DFT results

## CdI2-type MgI2 (space group P-3m1), +2.4% biaxial strain in the (0001) plane, other dimensions held
PBE+D3(BJ) results
hole mass (harmonic mean over directions): 0.645 m_e
energy relative to the unstrained cell: 6.972 meV/atom
mean in-plane stress, positive in tension: 1.347 GPa

## tetragonal NiCoAl₂ (space group P4/mmm)
PBE results
remark: doubtful
mean Fermi velocity: 4.762 10⁵ m/s

## tetragonal TaAlCa₂O₆ (space group I4/m), at 8 GPa
LDA results
change in volume: -3.664 %

## trigonal Al₂YScO₆ (space group P3̄m1)
MACE-MPA-0+D3(BJ) (machine-learned potential) results
lowest optical phonon at the zone centre (negative if imaginary): 122.5 cm⁻¹

## hexagonal AlBN₂ (space group P6̄m2), at 4 GPa
PBEsol0 results
theoretical smallest direct gap: 3.905 eV

## orthorhombic Bi₂Te₃ (space group Pnma)
r2SCAN+rVV10 results
volume: 35.2 Å³ per atom
measured: Bi2Te3 (R-3m): volume 33.95 Å³/atom (diffraction)

## MgCd2SSe2 (space group Imm2), -3.6% biaxial strain in the (001) plane
PET-OMAD-S (machine-learned potential) results
remark: without LO-TO splitting
top optical phonon: 336 cm⁻¹

## beta-Y₂Si₂O₇, +0.5% uniaxial strain along [001]
HSE06 results
theoretical smallest direct gap: 6.548 eV

## galena (PbS), +3% uniaxial strain along [110], other dimensions held
PET-OMAD-S (machine-learned potential) results
energy relative to the unstrained cell: 6.003 meV/atom
uniaxial stress, positive in tension: 2.429 GPa

## rhombohedral Sb (space group R-3m), +2% uniaxial strain along [11-20], other dimensions held
PBE results
lowest optical phonon at the zone centre (negative if imaginary): 101.8 cm⁻¹

## tetragonal CdKSb (space group P4/nmm), -1.5% uniaxial strain along [110]
PBEsol results
volume: 30.9 Å³ per atom

## tetragonal NbTiN₂ (space group P4/mmm), -0.5% uniaxial strain along [001]
r²SCAN results
theoretical band gap: 0.00 eV

## monoclinic GeSiN₂O (space group P2₁), -1.5% biaxial strain in the (010) plane
PBEsol results
remark: without LO-TO splitting
top optical phonon: 992 cm⁻¹

## tetragonal SnMgSe₂ (space group P4mm)
rev-vdW-DF2 results
volume: 27.3 Å³ per atom

## InGaN2 (space group P3m1), +2% biaxial strain in the (10-10) plane, other dimensions held
PET-OMat-S (machine-learned potential) results
lowest optical phonon at the zone centre (negative if imaginary): 108.9 cm⁻¹

## orthorhombic Ni₈CoFe₃ (space group Pmmm), -3.6% biaxial strain in the (001) plane, other dimensions held
MACE-MPA-0 (machine-learned potential) results
energy relative to the unstrained cell: 47.45 meV/atom
mean in-plane stress, positive in tension: -21.23 GPa

## orthorhombic SnPbSTe (space group Pmmn), +2.4% uniaxial strain along [001], other dimensions held
PBE results
remark: doubtful
longest distance from S to its first shell of neighbours: 3.159 Å

## orthorhombic AlLaO₃ (space group Imma), -1% biaxial strain in the (001) plane
PBE+D3 results
mean electron mass: 0.66 electron masses

## Li (space group Im-3m)
PBEsol results
density of states within about 0.2 eV of the Fermi level: 0.480 states/eV per atom
mean Fermi velocity: 8.384 10⁵ m/s
shear modulus (Hill average): 4.32 GPa
Young's modulus (Hill average): 11.72 GPa
elastic constant C11: 14.68 GPa
elastic constant C12: 13.17 GPa
measured: shear modulus 2.83 GPa (acoustic pulse-echo), Young's modulus 11.4 GPa (β (bcc, A2)), C11 13.4 GPa (bcc, single crystal), C12 11.3 GPa (bcc, single crystal, 195 K, adiabatic)

## tetragonal ordered Si₀.₇₅Ge₀.₂₅ (space group P4̄m2)
GFN1-xTB (tight binding) results
bulk modulus: 81 GPa

## rhombohedral HfCs₂Cl₃I₃ (space group R3m)
PBE results
volume: 41.3 Å³ per atom

## NaLiB2F8 (space group Amm2), +0.5% biaxial strain in the (010) plane
PBEsol results
mean electron mass: 0.67 electron masses

## Co2Ag (space group I4/mcm)
EAM (force field) results
lowest optical phonon at the zone centre (negative if imaginary): -98.97 cm⁻¹

## cubic ordered Mg₀.₂₅Zn₀.₇₅S (space group Pm3̄m)
SevenNet-0 (machine-learned potential) results
volume: 17.0 Å³ per atom

## cubic TiBaO₃, +2.4% biaxial strain in the (110) plane, other dimensions held
CHGNet 0.3.0 (machine-learned potential) results
energy relative to the unstrained cell: 17.22 meV/atom
mean in-plane stress, positive in tension: 8.287 GPa

## HfTi3Al2C2 (space group P3m1)
LDA results
remark: doubtful: it includes the strain energy of another functional's geometry
energy of formation: -0.76 eV per atom

## trigonal PbSiC₂ (space group P3m1), -3% biaxial strain in the (0001) plane, other dimensions held
LDA results
theoretical smallest direct gap: 1.969 eV

## trigonal YGe₂SbTe₅ (space group P3m1), +1.5% biaxial strain in the (0001) plane
GLLB-SC results
theoretical band gap: 0.80 eV

## baddeleyite (ZrO₂)
PBEsol results
remark: doubtful
hole mass (harmonic mean over directions): 2.707 m_e

## orthorhombic tridymite (SiO₂) (space group C222₁), +1.6% uniaxial strain along [100], other dimensions held
SevenNet-l3i5+D3(BJ) (machine-learned potential) results
remark: without LO-TO splitting
top optical phonon: 1222 cm⁻¹
measured: unstrained SiO2 (rutile (stishovite), P42/mnm): highest zone-centre phonon 967 cm⁻¹ (Raman scattering)

## Na4SnS4 (space group P-421c), -1% uniaxial strain along [110]
LDA results
mean electron mass: 0.28 electron masses

## orthorhombic Bi₂In₂Pd₃Co₃ (space group Pmm2)
PBEsol results
volume: 17.7 Å³ per atom